rhombohedral ZrSiC2 (space group R3m, No. 160) (biaxial ε_∥ = +2.4%, (0001) plane) was studied in LDA (VWN), where its calculated band-gap energy equals 1.05 eV.
α-lead monoxide (space group P4/nmm, No. 129) was studied in PBEsol+D3, where its calculated band-gap energy equals 0.95 eV. Experimentally, it has a band gap of 1.9 eV (tetragonal alpha-PbO, optical measurement).
tetragonal Ni3Co3Sb2 (space group P4mm, No. 99) was studied in DFT (PBEsol), where its calculated band-gap energy equals 0.00 eV.
monoclinic SnGeO4 (space group P2/c, No. 13) (biaxial ε_∥ = -2%, (001) plane) was studied in HSE06@PBE, where its calculated band-gap energy equals 3.11 eV.
Within DFT (PBE), orthorhombic CoFe7 (space group Cmmm, No. 65) (+2.4% [010]/[001] shear strain) is found to have a calculated band-gap energy of 0.00 eV.
Within DFT (PBEsol), cubic ZrHfBa2O6 (space group Fm-3m, No. 225) (biaxial ε_∥ = -1%, (001) plane) is found to have a calculated band-gap energy of 3.26 eV.
3C-SiC (space group F-43m) (+1.5% biaxial strain in the (110) plane) was studied in PBEsol0, where its calculated band-gap energy equals 2.81 eV. When unstrained SiC (β (cubic, 3C), F-43m) is measured, the band gap is 2.3 eV.
GaAlN2 (space group P3m1) (-2.25% uniaxial strain along [0001]) was studied in GW (G0W0 from PBE), where its calculated band-gap energy equals 4.18 eV.
Cd2SbTaAs4 (space group Pmm2) was studied in revTPSS, where its calculated band-gap energy equals 0.00 eV.
orthorhombic Al2In4P3As3 (space group Pmm2, No. 25) (biaxial ε_∥ = -3%, (001) plane) was studied in HSE06@PBE, where its calculated band-gap energy equals 1.41 eV.
tetragonal HgLa4CaSe8 (space group I-4, No. 82) was studied in DFT (PBE), where its calculated band-gap energy equals 0.43 eV.
Within r2SCAN+rVV10, orthorhombic AlB6As7 (space group Fmm2, No. 42) is found to have a calculated band-gap energy of 0.00 eV.